Computed values

r2SCAN predicts that BaTiS3 (Cmmm, No. 65) has a volume per atom of 22.7 Å^3/atom. Measurements on BaTiS3 (P63/mmc) find a volume of 22.92 Å³/atom (diffraction).
r2SCAN+rVV10 predicts that ordered Sn0.5Si0.125Ge0.375 (R3m, No. 160) has a volume per atom of 28.2 Å^3/atom.
r2SCAN predicts that Ga2NAs (P-4m2, No. 115) has a volume per atom of 16.5 Å^3/atom.
PBEsol gives FeCoAl2 (Fm-3m) (at 15 GPa) a volume per atom of 10.6 Å^3/atom.
r2SCAN gives InBPSb (R3m) (-0.5% uniaxial strain along [0001]) a volume per atom of 21.9 Å^3/atom.
SOGGA11 predicts that ordered Sn0.375Si0.375Ge0.25 (Cm, No. 8) has a volume per atom of 25.9 Å^3/atom.
HSEsol predicts that NiBi2 (C2/m) (at 0.5 GPa) has a volume per atom of 22.5 Å^3/atom.
LDA gives In2Se (P-3m1, No. 164) (-0.5% biaxial strain in the (11-20) plane) a volume per atom of 25.7 Å^3/atom.
r2SCAN gives Ba2Cd2P2O (I4/mmm, No. 139) a volume per atom of 24.6 Å^3/atom.
PET-OMat-S (machine-learned potential) gives ZnAlSbTe (R3m, No. 160) (+1% uniaxial strain along [1-100]) a volume per atom of 30.1 Å^3/atom.
M06-SX gives RbBe2BO3F2 (R32, No. 155) a volume per atom of 12.2 Å^3/atom. Experiment gives RbBe2BO3F2 (R32) a volume of 12.53 Å³/atom (293 K, diffraction).
r2SCAN+rVV10 predicts that Pd2CuZn (P4mm) (remark: doubtful: it relaxed to a cell whose proportions differ from the given one's by over 8%) has a volume per atom of 13.4 Å^3/atom.
PBEsol gives Na2TaBiO6 (R3, No. 146) (-0.8% biaxial strain in the (10-10) plane) a volume per atom of 12.3 Å^3/atom.
PBEsol gives Al3NPAs (Imm2, No. 44) (-1% biaxial strain in the (001) plane) a volume per atom of 16.9 Å^3/atom.
r2SCAN gives ordered Mg0.25Hg0.25Zn0.25Cd0.25Te (Cm, No. 8) (-1% biaxial strain in the (010) plane) a volume per atom of 32.9 Å^3/atom.
AM05 predicts that ScPt2Ga (I-4m2, No. 119) has a volume per atom of 15.6 Å^3/atom.